Within r²SCANh, CuAl2PN4 in P-42m, No. 111 is found to have a magnetic moment of 0.00 Bohr magnetons per atom.
Within PBE, V12Cr in I4/m, No. 87 is found to have a magnetic moment of 0.00 Bohr magnetons per atom.
CeMg8C in P4/nmm, No. 129 was studied in r²SCAN, where its magnetic moment equals 0.00 Bohr magnetons per atom.
Within r²SCAN+rVV10, Na2AlF5 in P4/mmm is found to have a magnetic moment of 0.00 Bohr magnetons per atom.
Within r²SCAN+rVV10, BiI3 in P6_3/mcm, No. 193 is found to have an enthalpy of formation of -0.47 eV atom⁻¹. In experiments on BiI3 (R-3), the formation enthalpy is -150 kJ/mol (298 K).
Within r²SCAN, Li6IrO6 in R-3, No. 148 is found to have a mean atomic volume of 9.3 Å^3/atom.
Within PBE, Ba3ScS4Cl in I4/mcm is found to have a magnetic moment of 0.00 Bohr magnetons per atom.
Ra5Ag2O9 in I4/mmm was studied in r²SCAN, where its mean atomic volume equals 18.0 Å^3/atom.
Within r²SCAN, K2Li14Zr3O14 in Immm, No. 71 is found to have a mean atomic volume of 10.6 Å^3/atom. Experiment gives it a volume of 10.60 Å³/atom (diffraction).
Sr2MgO2Cl2 in C2/m, No. 12 was studied in r²SCAN+rVV10, where its calculated VBM–CBM gap equals 4.36 eV.
KSmTe2 in R-3m was studied in PBE, where its mean atomic volume equals 37.3 Å^3/atom.
Within r²SCAN, Rb2Zr2SnS6 in P-31m, No. 162 (without spin polarization) is found to have a mean atomic volume of 28.7 Å^3/atom.
ScIr2Sb in I4/mmm was studied in r²SCAN, where its magnetic moment equals 0.00 Bohr magnetons per atom.
Within PBE, Pb7S2I10 in Pm, No. 6 is found to have a mass per unit volume of 5.65 g/cm3, a decomposition energy ΔE_d (compound minus competing phases) of 45 meV/atom and a cohesive energy of 2.70 eV atom⁻¹.
KAcF4 in P4/mmm, No. 123 was studied in r²SCAN, where its magnetic moment equals 0.00 Bohr magnetons per atom.
Within r²SCAN+D4, Si2NCl5 in P-1 is found to have a calculated direct gap E_g^dir of 5.89 eV.